r²SCAN50 run on NbCoSi (space group F-43m), +1.5% uniaxial strain along [111] finished: computed direct band gap = 3.794 eV
MACE-MPA-0 (machine-learned potential) run on MnGa₄ (space group Im3̄m), under an applied pressure of 8 GPa finished: average volume per atom = 16.4 Å³ per atom
HSE06 run on MgTlO₆I (space group P312), under an applied pressure of 8 GPa finished: average volume per atom = 11.4 Å³ per atom
HSE06 run on YMn₂Si₂ (space group I4/mmm) finished: magnetic moment = 1.57 Bohr magnetons per atom
PBEsol run on Ti₃Pd₃GeSi₂ (space group P6̄2m) finished: heat of formation = -0.84 eV/atom
r²SCAN+D3(BJ) run on 1T-NbTe₂ (space group P3̄m1) finished: average volume per atom = 26.8 Å³ per atom [experiment: NbTe2 (C2/m): volume 26.20 Å³/atom (diffraction)]
SevenNet-0+D3(BJ) (machine-learned potential) run on HfZr3F8 (space group R3m) finished: heat of formation = -2.69 eV/atom
r²SCAN+SOC run on hcp Cd, under an applied pressure of 3 GPa finished: electronic density of states near the Fermi level (within about 0.2 eV) = 0.198 states/eV per atom, avg. Fermi velocity v_F = 15.09 10⁵ m/s
r2SCAN run on AgCdPO₄ (space group I4̄) finished: theoretical density = 4.737 g/cm3, ⟨d_NN⟩ = 1.751 Å, lattice parameter along the a axis = 5.454 Å, c-axis length = 7.431 Å, average distance from the Ag site to its 4 nearest neighbors = 2.359 Å
PBEsol run on LiGaS2 (space group I-42d) finished: m_e* = 0.33 mₑ
PBEsol run on Al₄PN₃ (space group Pm3̄m) finished: m_e* = 0.26 mₑ
HSE06 run on TaPtCu₄ (space group F4̄3m) finished: average volume per atom = 12.9 Å³ per atom
HSE06 run on InAl₃Sb₄ (space group P3m1), +2% isotropic strain within the (112̄0) plane finished: computed direct band gap = 1.097 eV, strain energy per atom = 8.294 meV per atom, average in-plane normal stress (+ tensile, − compressive) = 2.126 GPa
PBEsol run on Sr₃SSe₂ (space group P3̄m1), under an applied pressure of 0.5 GPa (remark: without LO-TO splitting) finished: highest optical phonon frequency at Γ = 234 1/cm
r2SCAN run on SnGe₂SiO₈ (space group P4̄) finished: lattice parameter along the a axis = 5.046 Å, c-axis length = 7.923 Å, theoretical density = 3.458 g/cm3, ⟨d_NN⟩ = 1.710 Å
r2SCAN run on HfNbN₂ (space group P3̄m1) finished: average volume per atom = 11.1 Å³ per atom
PET-OMat-S (machine-learned potential) run on ZrVSn (space group I4/mmm) finished: heat of formation = -0.29 eV/atom
MACE-MPA-0 (machine-learned potential) run on NbIrSn (space group F-43m), -1.6% biaxial strain in the (001) plane finished: average volume per atom = 20.2 Å³ per atom
mBEEF run on NbTiSi (space group I4/mmm) finished: average volume per atom = 15.5 Å³ per atom
LDA run on 1T-PtTe₂, under uniaxial strain of -0.5% in the [112̄0] direction finished: frequency of the lowest Γ-point optical mode (negative values denote imaginary frequencies) = 102.2 1/cm
r2SCAN run on Cu₂InGaSe₄ (space group I4̄), under uniaxial strain of -1% in the [110] direction finished: strain energy per atom = 0.541 meV per atom, stress along the uniaxial loading direction (positive for tension) = -0.756 GPa
PET-OMAD-S (machine-learned potential) run on MgCdSn₂P₄ (space group I4̄) finished: average volume per atom = 24.9 Å³ per atom
LDA run on NaCu₃SSe (space group P3m1) finished: heat of formation = -0.33 eV/atom
LDA run on LaCoO₃ (space group Imma) finished: electronic density of states near the Fermi level (within about 0.2 eV) = 0.593 states/eV per atom